Computed values

crystal; space group; system; method; remark; result; experiment
ordered PdGe₀.₅Si₀.₅; Pmn2₁, No. 31; +1.5% (001) biaxial strain; r²SCAN; -; "longest distance from Ge to its first shell of neighbours 2.925 Å; strain normal to the (001) plane -1.453 %"; -
SrMgZnN2; P2/c; -; GGA-PBEsol; -; hole mass (harmonic mean over directions) 0.351 m_e; -
RhMnSb₆; C2/m, No. 12; -; PET-OMat-S (machine-learned potential); -; lowest optical phonon at the zone centre (negative if imaginary) 60.51 cm⁻¹; -
cubic gallium nitride; -; +2.4% [001] uniaxial strain; r2SCAN+rVV10; -; calculated band gap 2.0 eV; unstrained GaN (zincblende, F-43m): band gap = 3.23 eV (298 K)
BiLiSe₃; R3̄c, No. 167; -; SevenNet-l3i5 (machine-learned potential); doubtful: it relaxed to a cell whose proportions differ from the given one's by over 8%; lowest optical phonon at the zone centre (negative if imaginary) -125.0 cm⁻¹; -
BiCoTe; P2/m, No. 10; -1.2% [100] uniaxial strain; DFT-LDA; -; calculated band gap 0.0 eV; -
Ba2ZrTiO6; P4/mmm; -1.5% uniaxial strain along [110]; r²SCAN; doubtful; hole mass (harmonic mean over directions) 1.259 m_e; -
VTaO₅; I4mm, No. 107; under 6 GPa; PET-OMat-S+D3(BJ) (machine-learned potential); -; volume 17 Å³ per atom; VTaO5 (Pnma) at ambient pressure: volume = 16.19 Å³/atom (diffraction)